Simulation summary

DFT (PBE) run on BiSbS₃, 2D sheet (remark: without LO-TO splitting) finished: ω_max(Γ) = 267 1/cm
PET-OMat-S (machine-learned potential) run on L12 Cu₃Au (remark: without LO-TO splitting) finished: ω_max(Γ) = 208 1/cm
DFT (PBE) run on orthorhombic ordered Ge₀.₅Si₀.₅O₂ (Cmmm), (100) in-plane biaxial strain of +1%, no out-of-plane cell relaxation (remark: without LO-TO splitting) finished: ω_max(Γ) = 823 1/cm
DFT (PBE) run on C15 CaPd₂ (Fd-3m), at p = 12 GPa (remark: without LO-TO splitting) finished: ω_max(Γ) = 308 1/cm
MACE-MPA-0 (machine-learned potential) run on trigonal B₆NP₃Sb₂ (P3m1) (remark: without LO-TO splitting) finished: ω_max(Γ) = 847 1/cm
DFT (PBE) run on TiTaRu2 (P4/mmm) (remark: without LO-TO splitting) finished: ω_max(Γ) = 269 1/cm
PET-OMat-S (machine-learned potential) run on PtCu2Al6 (P-3m1) (remark: without LO-TO splitting) finished: ω_max(Γ) = 283 1/cm
DFT (PBEsol) run on vacancy-ordered double perovskite cesium hexachlorostannate (Fm-3m), +0.8% uniaxial deformation along [001] (remark: without LO-TO splitting) finished: ω_max(Γ) = 293 1/cm; vs experiment: unstrained Cs2SnCl6 (vacancy-ordered double perovskite, Fm-3m): highest zone-centre phonon = 308 cm⁻¹ (powder, Raman spectroscopy)
DFT (PBEsol) run on tetragonal ordered SrZr₀.₅Ti₀.₅O₃ (P4/mmm) (remark: without LO-TO splitting) finished: ω_max(Γ) = 816 1/cm
SevenNet-l3i5 (machine-learned potential) run on tetragonal LiYHfZrO₆ (I-4) (remark: without LO-TO splitting) finished: ω_max(Γ) = 809 1/cm
DFT (PBE) run on tetragonal sodium copper tin nitride NaCuSnN₂ (P-4m2) (remark: doubtful; without LO-TO splitting) finished: ω_max(Γ) = 463 1/cm
PET-OMAD-S (machine-learned potential) run on HfZrTiN3 (P3m1) (remark: without LO-TO splitting) finished: ω_max(Γ) = 558 1/cm
SevenNet-0+D3(BJ) (machine-learned potential) run on rhombohedral LaLuO₃ (lanthanum lutetium oxide) (R-3c) (remark: without LO-TO splitting) finished: ω_max(Γ) = 650 1/cm
DFT (PBE) run on tetragonal perovskite lead titanate, at p = 4 GPa (remark: without LO-TO splitting) finished: ω_max(Γ) = 645 1/cm; vs experiment: PbTiO3 (tetragonal perovskite, P4mm) at ambient pressure: highest zone-centre phonon = 626.8 cm⁻¹ (ceramic, 300 K, unpolarised Raman)
DFT (PBE) run on NbAl5 (P6322), -1.6% uniaxial strain along [0001] (remark: without LO-TO splitting) finished: ω_max(Γ) = 375 1/cm
PET-OMat-S (machine-learned potential) run on MnPtPdNi (Pmmm) (remark: without LO-TO splitting) finished: ω_max(Γ) = 233 1/cm